Calculated properties

Compound & Symmetry & Case & Functional & Remark & Highest-frequency Γ mode without LO–TO splitting [cm-1] & observed \\
\hline
Cd$_{2}$S$_{2}$TeZn & Imm2 & - & PET-OMAD-S (machine-learned potential) & without LO-TO splitting & 277 & - \\
B$_{3}$InPSb$_{3}$ & Pmm2 & - & GGA-PBEsol & without LO-TO splitting & 672 & - \\
SnGeSe4 & C2 & -2% uniaxial strain along [100] & r²SCAN & without LO-TO splitting & 282 & - \\
BiPb$_{2}$Sr & P4/mmm & (110) in-plane biaxial strain of +1.6% & PET-OMat-S (machine-learned potential) & without LO-TO splitting & 115 & - \\
AgCoIr & I4mm & lattice parameters set to CoNiAg values & PET-OMat-S (machine-learned potential) & without LO-TO splitting & 291 & - \\
Sn6STe5 & P-3m1 & - & SG4 & without LO-TO splitting & 185 & - \\
C$_{2}$TiV$_{3}$ & P3m1 & - & HISS & without LO-TO splitting & 706 & - \\
CaCu$_{2}$Sn$_{2}$ & C2/m & - & r²SCAN & without LO-TO splitting & 218 & - \\
CoFe$_{2}$ & I4/mmm & under 4 GPa pressure & HSE & without LO-TO splitting & 331 & - \\
LaOPZn & R$\bar{3}$m & -1.5% uniaxial strain parallel to [11$\bar{2}$0] & HSE & without LO-TO splitting & 424 & - \\
Br$_{4}$CsCu$_{2}$Li & I222 & -0.5% uniaxial strain parallel to [100] & GGA-PBEsol & without LO-TO splitting & 313 & - \\
S$_{3}$SiTl & P$\bar{3}$1m & (0001) in-plane biaxial strain of +1.5% & r²SCAN+D3(BJ) & without LO-TO splitting & 527 & - \\
HSeTl & Pm & - & r²SCAN+rVV10 & without LO-TO splitting & 2313 & - \\
NbSnS2Se2 & P-6m2 & at 1 GPa & HSE06+D3(BJ) & without LO-TO splitting & 385 & - \\
As$_{5}$GaIn$_{4}$ & Imm2 & uniaxial [100] strain of -3%, laterally clamped & r²SCAN & without LO-TO splitting & 254 & unstrained In0.8Ga0.2As (alloy, F-43m): highest zone-centre phonon 250 cm⁻¹ (far-infrared reflectivity) \\
AsLa$_{2}$O$_{2}$SbZn$_{2}$ & P4mm & (001) in-plane biaxial strain of +1.6% & GAM & without LO-TO splitting & 355 & - \\
As$_{2}$Co$_{2}$Ta & P$\bar{3}$m1 & lattice parameters set to TaCo$_{2}$P$_{2}$ values & PET-OMat-S (machine-learned potential) & without LO-TO splitting & 391 & - \\
gamma-titanium aluminide & P4/mmm & under +3.6% shear between [001] and [110] & DFT-LDA & without LO-TO splitting & 330 & - \\
AgAu$_{2}$Zn & P4/mmm & under 9 GPa pressure & r²SCAN & without LO-TO splitting & 194 & - \\
L21 AlCu$_{2}$Ti & - & (001) in-plane biaxial strain of +1.6% & HSE & without LO-TO splitting & 304 & - \\
CaCoGe$_{2}$Mn & I$\bar{4}$m2 & +1.5% biaxial strain in (001), no Poisson relaxation & GGA-PBEsol & without LO-TO splitting & 294 & - \\
Al$_{2}$BN$_{3}$ & Cc & - & r²SCAN & without LO-TO splitting & 864 & - \\
In2AlSb3 & Cmc21 & - & r²SCAN & without LO-TO splitting & 303 & - \\
In5As2Sb3 & Imm2 & -4.5% biaxial strain in the (001) plane, other dimensions held & PET-OMat-S (machine-learned potential) & without LO-TO splitting & 225 & - \\